DFT (PBE) run on ordered In0.5Ga0.5Sb [P3m1], +2% uniaxial strain along [1-100] finished: lattice constant a = 4.593 Å, length of lattice vector c = 7.457 Å, density = 5.288 g/cm^3, nearest-neighbor distance averaged over all atoms = 2.749 Å, shortest bond length from In to its first coordination sphere = 2.829 Å, maximum distance from In to its first-shell neighbors = 2.875 Å
PBE+D3(BJ) run on CdHgCl2Br2 [P21/m] finished: lattice constant a = 6.841 Å, b-axis length = 3.970 Å, length of lattice vector c = 12.43 Å, density = 5.426 g/cm^3, nearest-neighbor distance averaged over all atoms = 2.718 Å, conventional unit-cell parameter β = 99.63 degrees
DFT (PBEsol) run on Ba2O6SnTi [P4/mmm], at 16 GPa finished: lattice constant a = 5.567 Å, length of lattice vector c = 3.951 Å, density = 7.285 g/cm^3, nearest-neighbor distance averaged over all atoms = 2.107 Å, shortest bond length from Ba to its first coordination sphere = 2.783 Å, maximum distance from Ba to its first-shell neighbors = 2.789 Å
PBE+U run on Ni3O12Sn4Sr [Im-3] finished: lattice constant a = 7.823 Å
DFT (PBE) run on Co6Mn2Pd3V [R-3m] finished: lattice constant a = 5.248 Å, length of lattice vector c = 18.85 Å
DFT (PBEsol) run on PdCoOSe [R3m], +0.75% uniaxial strain along [0001] finished: lattice constant a = 3.091 Å, length of lattice vector c = 19.92 Å, density = 7.871 g/cm^3, nearest-neighbor distance averaged over all atoms = 2.056 Å, shortest bond length from Co to its first coordination sphere = 2.014 Å, maximum distance from Co to its first-shell neighbors = 2.243 Å
DFT (PBEsol) run on Ge6NbTa2 [C222] finished: lattice constant a = 4.941 Å, b-axis length = 8.560 Å, length of lattice vector c = 6.739 Å, density = 10.38 g/cm^3, nearest-neighbor distance averaged over all atoms = 2.654 Å
DFT (PBEsol) run on Fe2Ni9Pt [Cmmm] finished: lattice constant a = 5.004 Å, b-axis length = 15.01 Å, length of lattice vector c = 3.509 Å, density = 10.52 g/cm^3, nearest-neighbor distance averaged over all atoms = 2.448 Å
DFT (PBEsol) run on 2H-CuInO2 [P63/mmc], -3% biaxial strain in the (0001) plane finished: lattice constant a = 3.201 Å, length of lattice vector c = 11.80 Å, density = 6.671 g/cm^3, nearest-neighbor distance averaged over all atoms = 1.920 Å, out-of-plane strain ε_⊥ for the (0001) orientation = 1.939 %
rev-vdW-DF2 run on ordered MoSe0.5Te1.5 [P3m1], at 1 GPa finished: lattice constant a = 3.460 Å, length of lattice vector c = 13.59 Å, density = 7.705 g/cm^3, nearest-neighbor distance averaged over all atoms = 2.666 Å, shortest bond length from Te to its first coordination sphere = 2.715 Å, maximum distance from Te to its first-shell neighbors = 2.726 Å
PBE+D3(BJ) run on ordered SnS1.5Se0.5 [P3m1], at 2 GPa finished: lattice constant a = 3.682 Å, length of lattice vector c = 11.26 Å, density = 5.182 g/cm^3, nearest-neighbor distance averaged over all atoms = 2.599 Å, shortest bond length from Se to its first coordination sphere = 2.679 Å, maximum distance from Se to its first-shell neighbors = 2.679 Å
DFT (PBE) run on BCo2LuV2 [Cmm2] finished: lattice constant a = 5.077 Å, b-axis length = 8.951 Å, length of lattice vector c = 6.952 Å
DFT (PBEsol) run on Al2C2Sc2Si [R3m] finished: lattice constant a = 3.499 Å, length of lattice vector c = 31.67 Å, density = 2.908 g/cm^3, nearest-neighbor distance averaged over all atoms = 2.178 Å
DFT (PBEsol) run on MgO3Zn2 [Cm], Cm order with 44% unlike pairs finished: lattice constant a = 11.78 Å, b-axis length = 3.259 Å, length of lattice vector c = 7.643 Å, density = 4.740 g/cm^3, nearest-neighbor distance averaged over all atoms = 1.970 Å, conventional unit-cell parameter β = 104.1 degrees
PBE+U run on BaCoInO4 [P2_12_12_1] finished: lattice constant a = 5.869 Å, b-axis length = 6.493 Å, length of lattice vector c = 12.90 Å
DFT (PBEsol) run on ordered WGe0.2Si1.8 [Imm2], -1.2% uniaxial strain along [010] finished: lattice constant a = 3.226 Å, b-axis length = 15.90 Å, length of lattice vector c = 7.875 Å, density = 10.23 g/cm^3, nearest-neighbor distance averaged over all atoms = 2.594 Å, shortest bond length from W to its first coordination sphere = 2.583 Å
DFT (PBE) run on OTaTe [Cmmm] finished: lattice constant a = 6.782 Å, b-axis length = 10.02 Å, length of lattice vector c = 3.322 Å, density = 9.545 g/cm^3, nearest-neighbor distance averaged over all atoms = 2.318 Å
DFT (PBE) run on Ti2MoVSi4 [Pmm2], +3% biaxial strain in the (010) plane finished: lattice constant a = 3.026 Å, b-axis length = 7.820 Å, length of lattice vector c = 5.073 Å, density = 4.910 g/cm^3, nearest-neighbor distance averaged over all atoms = 2.570 Å, shortest bond length from Ti to its first coordination sphere = 2.644 Å
DFT (LDA) run on lithium gallate (LiGaO2) [P4/mmm], -0.8% uniaxial strain along [001] finished: lattice constant a = 2.916 Å, length of lattice vector c = 3.739 Å, density = 5.674 g/cm^3, nearest-neighbor distance averaged over all atoms = 1.870 Å, shortest bond length from Li to its first coordination sphere = 1.870 Å, maximum distance from Li to its first-shell neighbors = 2.062 Å [measured: unstrained LiGaO2 (orthorhombic, point group mm2, Pna21): density 4.187 g/cm³ (single crystal)]
DFT (PBE) run on Ta2NbN3 [P-6m2], -0.8% uniaxial strain along [1-100] finished: lattice constant a = 2.939 Å, length of lattice vector c = 8.693 Å, density = 12.62 g/cm^3, nearest-neighbor distance averaged over all atoms = 2.226 Å, shortest bond length from N to its first coordination sphere = 2.223 Å, maximum distance from N to its first-shell neighbors = 2.241 Å
DFT (r2SCAN) run on ordered Hf0.5Ti0.5GeO4 [C2/m], +2% biaxial strain in the (010) plane finished: lattice constant a = 9.336 Å, b-axis length = 5.880 Å, length of lattice vector c = 4.679 Å, density = 6.461 g/cm^3, nearest-neighbor distance averaged over all atoms = 1.934 Å, shortest bond length from Ti to its first coordination sphere = 1.932 Å
DFT (PBE) run on CCr2GaPr [Cmcm] finished: lattice constant a = 3.806 Å, b-axis length = 10.59 Å, length of lattice vector c = 7.688 Å
DFT (PBEsol) run on GePt2 [P6_3/mmc] finished: lattice constant a = 4.195 Å, length of lattice vector c = 6.002 Å, density = 16.80 g/cm^3, nearest-neighbor distance averaged over all atoms = 2.564 Å, shortest bond length from Ge to its first coordination sphere = 2.422 Å, maximum distance from Ge to its first-shell neighbors = 2.422 Å
DFT (PBE) run on pyrite-type platinum diantimonide [Pa-3] finished: lattice constant a = 6.547 Å, density = 10.38 g/cm^3, nearest-neighbor distance averaged over all atoms = 2.713 Å [measured: a = 6.44 Å, density 10.97 g/cm³ (geversite, X-ray density)]